Q: What does MACE-MPA-0+D3(BJ) (machine-learned potential) give for Al4 Ge3 P4 Si1 (space group Cm) (-2% biaxial strain parallel to (001))?
A: The energy relative to the unstrained cell is 8.882 meV/atom and the mean in-plane stress, positive in tension is -3.440 GPa.

Task: estimate the HSE06 result for intermetallic Y₂AgGa (space group Amm2).
Answer: bulk modulus 66 GPa

Q: What does SCAN give for intermetallic LaNiCu₂ (space group R-3m)?
A: The density of states within about 0.2 eV of the Fermi level is 0.789 states/eV per atom and the mean Fermi velocity is 3.035 10⁵ m/s.

Q: What does PET-OMat-S (machine-learned potential) give for intermetallic Sr₂MgAu (space group R3m)?
A: The elastic constant C44 is 9.33 GPa, the Poisson's ratio (Hill average) is 0.310, the longitudinal speed of sound in a polycrystal is 2.547 km/s, the transverse speed of sound in a polycrystal is 1.337 km/s and the elastic Debye temperature is 132.9 K.

Q: What does LDA give for magnesium cadmium zinc oxide (Mg₂CdZnO₄) (space group Cm)?
A: The electron effective mass is 0.22 m_e.

Q: What does r2SCAN give for cesium lithium cadmium fluoride (Cs₂LiCdF₆) (space group I4/mmm)?
A: The shear modulus (Hill average) is 10.12 GPa, the Young's modulus (Hill average) is 28.05 GPa, the Poisson's ratio (Hill average) is 0.386, the longitudinal speed of sound in a polycrystal is 3.283 km/s, the transverse speed of sound in a polycrystal is 1.414 km/s and the elastic Debye temperature is 187.3 K.

Q: What does MACE-MPA-0 (machine-learned potential) give for intermetallic TaIrPtNi (space group I-4m2)?
A: The bulk modulus is 280 GPa.

Task: estimate the HSE06 result for barium silicide (Ba₃Si₅) (space group P-62m) (remark: without LO-TO splitting).
Answer: highest zone-center phonon 440 cm-1

Task: estimate the SCAN result for magnesium lead selenide (MgPbSe₂) (space group P-3m1).
Answer: hole mass (harmonic mean over directions) 0.278 m_e

Task: estimate the PBEsol result for Ti4Ir3PtGe4 (space group P-43m).
Answer: bulk modulus 174 GPa

Task: estimate the PET-MAD-S 1.6+D3(BJ) (machine-learned potential) result for Al1 Ga3 Se4 Te2 (space group Cm) (remark: without LO-TO splitting).
Answer: highest zone-center phonon 392 cm-1

Q: What does TM give for C1 Hf3 N2 (space group P-62m)?
A: The density of states within about 0.2 eV of the Fermi level is 0.694 states/eV per atom.

Q: What does rev-vdW-DF2 give for AgCuIn2SeS3 (space group P1) (remark: doubtful: it includes the strain energy of another functional's geometry)?
A: The energy of mixing from AgCuIn2Se4 and AgCuIn2S4 in the I-4 structure is 1.846 meV/atom.

Task: estimate the PBEsol result for MgS (space group F-43m).
Answer: mean lattice thermal conductivity at 300 K 33.35 W/(m K) and mean lattice thermal conductivity at 300 K with a single isotope of each element 34.78 W/(m K)

Q: What does r²SCAN+rVV10 give for HfZrNiS4 (space group Cm)?
A: The energy of mixing from Zr2NiS4 and Hf2NiS4 in the Cm structure is 3.138 meV/atom.

Task: estimate the HISS result for TaNb2Pd3 (space group P4/mmm).
Answer: density of states within about 0.2 eV of the Fermi level 0.624 states/eV per atom

Q: What does PBEsol give for Mg1 Pb2 S1 Sn1 Te3 (space group Pm)?
A: The shear modulus (Hill average) is 20.27 GPa, the Young's modulus (Hill average) is 51.68 GPa, the highest zone-centre vibration of the computed cell is 237.6 cm⁻¹, the Poisson's ratio (Hill average) is 0.275, the longitudinal speed of sound in a polycrystal is 3.096 km/s and the transverse speed of sound in a polycrystal is 1.726 km/s.

Q: What does PBEsol give for ordered Hf₂Se₀.₅S₀.₅ (space group P-6m2)?
A: The lowest optical phonon at the zone centre (negative if imaginary) is 76.52 cm⁻¹, the resistivity from phonons at 300 K (in the basal plane) is 45.07 μΩ cm, the resistivity from phonons at 300 K (along c) is 96.21 μΩ cm, the electron-phonon coupling constant λ is 0.308 and the electrons' mean free path at 300 K is 4.851 nm.

Task: estimate the MS0 result for S1 Sc3 Se2 (space group Immm) (ε_[001] = +1%, uniaxial).
Answer: density of states within about 0.2 eV of the Fermi level 0.511 states/eV per atom, energy relative to the unstrained cell 0.459 meV/atom and uniaxial stress, positive in tension 1.040 GPa

Task: estimate the r2SCAN result for lutetium scandium boride (Lu₃ScB₈) (space group P6/mmm) (+1% biaxial strain parallel to (11-20)).
Answer: lattice constant c 3.687 Å, density 8.220 g/cm³, mean distance to the nearest neighbour 2.099 Å, shortest distance from B to its first shell of neighbours 1.830 Å, longest distance from B to its first shell of neighbours 1.901 Å and strain normal to the (11-20) plane -0.231 %

Task: estimate the PET-OMat-S (machine-learned potential) result for magnesium molybdate (MgMoO₄) (space group C2/c).
Answer: volume 11.9 Å³/atom
As measured, MgMoO4 (C2/m) has a volume of 13.23 Å³/atom (293 K, diffraction).

Q: What does r2SCAN give for TiCoAgCu (space group P4mm) (at 8 GPa)?
A: The change in volume is -4.812 %.

Task: estimate the r2SCAN result for Br3 Cl3 Cs1 Ge1 Sc1 (space group P1) (with the lattice vectors of RbScGeBr₃Cl₃) (remark: without LO-TO splitting).
Answer: highest zone-center phonon 308 cm-1

Q: What does r²SCAN+rVV10 give for PtGeS2Se (space group C2/m)?
A: The lattice constant a is 14.47 Å, the lattice constant b is 3.526 Å, the lattice constant c is 9.415 Å, the density is 6.036 g/cm³, the mean distance to the nearest neighbour is 2.290 Å and the β of the conventional cell is 109.7 °.